compound  space group  system  functional  remark  result  experimental value
MnMgGe₂N₄  Cm  -  PBE  not the ground state  net moment 0.62 μB per atom  -
CoAgSb4  P21/c  -  SevenNet-l3i5 (machine-learned potential)  -  bulk modulus 72 GPa  -
VTi₄CN₄  R3m  -0.75% equibiaxial strain in (0001)  SevenNet-l3i5 (machine-learned potential)  -  volume 9.5 Å³ per atom  -
ordered Sr₀.₅Ba₀.₅HfO₃  P4/mmm  uniaxial strain ∥ [110]: -1.5%, transverse dimensions constant  LDA  -  mean distance to the nearest neighbour 2.194 Å; shortest distance from Sr to its first shell of neighbours 2.845 Å; longest distance from Sr to its first shell of neighbours 2.892 Å  -
InGaSeTe  P-6m2  -  SevenNet-0+D3(BJ) (machine-learned potential)  -  energy of formation -0.36 eV per atom  -
ordered Zr₀.₇₅Ti₀.₂₅N  R-3m  shear strain of +1.8% between the [1-100] and [0001] directions  PBE  -  density of states within about 0.2 eV of the Fermi level 0.357 states/eV per atom; energy relative to the unstrained cell 2.105 meV/atom; shear stress 3.226 GPa  -
Ni₈CoFe₃  P2/m  biaxially strained by +3% in the (010) plane, cell otherwise fixed  r2SCAN  -  net moment 1.39 μB per atom  -
AgLuS₂  I4₁/amd  -  PBEsol  -  lowest optical phonon at the zone centre (negative if imaginary) -42.58 cm⁻¹  -
rock-salt ZrC  Fm-3m  +2.4% biaxial strain in the (110) plane, other dimensions held  r2SCAN  -  density of states within about 0.2 eV of the Fermi level 0.135 states/eV per atom; energy relative to the unstrained cell 25.42 meV/atom; mean in-plane stress, positive in tension 12.39 GPa  -
BiScSb₂Te₆  -  isolated sheet, +0.5% in-plane biaxial strain  HSE06  -  calculated smallest direct gap 1.636 eV  -
HfPbO4  P-4m2  -  MACE-MPA-0 (machine-learned potential)  -  energy of formation -2.26 eV per atom  -
ordered K₀.₅Na₀.₅CrSe₂  C2/m  AFM stacking of FM (010) layers  optB86b-vdW+U  doubtful: it includes the strain energy of another functional's geometry  energy relative to the ferromagnetic start 68.41 meV per Cr atom  -
HfTe₂  P-3m1  -  LDA  -  density of states within about 0.2 eV of the Fermi level 0.310 states/eV per atom; mean Fermi velocity 5.643 10⁵ m/s  -
Ga2AlN3  Cmc21  -0.8% biaxial strain in the (001) plane  MACE-MPA-0 (machine-learned potential)  -  energy relative to the unstrained cell 1.834 meV/atom; mean in-plane stress, positive in tension -3.305 GPa  -
MoLiCsS₄  F-43m  -  PBEsol  -  mean electron mass 3.11 electron masses  -
MgSrS₂  R-3m  -  GW (G₀W₀@PBE)  -  calculated band gap 4.00 eV  -
WZrGe  Ima2  using the ZrWSi cell parameters  PBEsol  -  density of states within about 0.2 eV of the Fermi level 0.530 states/eV per atom  -
Ir₃Si  Pm-3m  using the Ni₃Si cell parameters  PBE  -  elastic constant C44 481.6 GPa; Poisson's ratio (Hill average) 0.337; longitudinal speed of sound in a polycrystal 7.762 km/s; transverse speed of sound in a polycrystal 3.849 km/s; elastic Debye temperature 582.5 K  -
zinc-blende BeSe  F-43m  -  PET-MAD-S 1.6 (machine-learned potential)  without LO-TO splitting  top optical phonon 504 cm⁻¹  BeSe (F-43m): highest zone-centre phonon 501 cm⁻¹ (film, Raman scattering)
Cu₃PrC₂  P6/mmm  -  LDA  doubtful  density of states within about 0.2 eV of the Fermi level 1.749 states/eV per atom  -
PdPtSe₄  P2₁/c  -1.6% axial strain in the [001] direction  PBEsol  -  longest distance from Se to its first shell of neighbours 2.445 Å; mean transverse strain 0.644 %  -
WMoPt3Al7  P312  -  RPBE  doubtful: it includes the strain energy of another functional's geometry  energy of formation -0.39 eV per atom  -
wurtzite AlP  P63mc  +1% uniaxial strain along [1-100]  PBE0  -  calculated band gap 3.34 eV  unstrained AlP (F-43m): band gap 2.5 eV
orthorhombic PbBaO₃  -  -1% axial strain in the [100] direction  HSE06@PBE  -  calculated band gap 0.50 eV  -
ordered CuInS₁.₅Se₀.₅  C2  -  PBEsol  -  energy of formation -0.49 eV per atom  -
vacancy-ordered double perovskite Cs₂TeCl₆  -  -0.5% axial strain in the [110] direction  PBEsol  -  density 3.547 g/cm³; mean distance to the nearest neighbour 2.796 Å; shortest distance from Cs to its first shell of neighbours 3.673 Å; longest distance from Cs to its first shell of neighbours 3.694 Å; mean transverse strain 0.124 %  unstrained Cs2TeCl6 (Fm-3m): density 3.5 g/cm³
Li4AgI5  I4/mmm  -  WC  -  calculated smallest direct gap 2.572 eV  -
NiPt₂Co  Cm  -  optB88-vdW  -  volume 13.5 Å³ per atom  -
Os₂ThB₂  Fddd  biaxially strained by +1.5% in the (010) plane, cell otherwise fixed  PBEsol  -  lowest optical phonon at the zone centre (negative if imaginary) 58.44 cm⁻¹  -
ordered Ge₀.₅Si₂.₅N₄  I-4  +1.5% equibiaxial strain in (100)  PBEsol  without LO-TO splitting  top optical phonon 919 cm⁻¹  -
ordered Si₀.₅Ge₀.₅  Pmma  shear strain of +3.6% between the [010] and [100] directions  mBJ  -  calculated band gap 0.84 eV  Si0.5Ge0.5 (alloy, amorphous): optical gap 1.45 eV (film, hydrogenated a-Si,Ge:H, about 50 at.% Ge, glow discharge, Tauc plot)
SnPb₆Se₇  R-3  -  SevenNet-0 (machine-learned potential)  -  energy of formation -0.55 eV per atom  -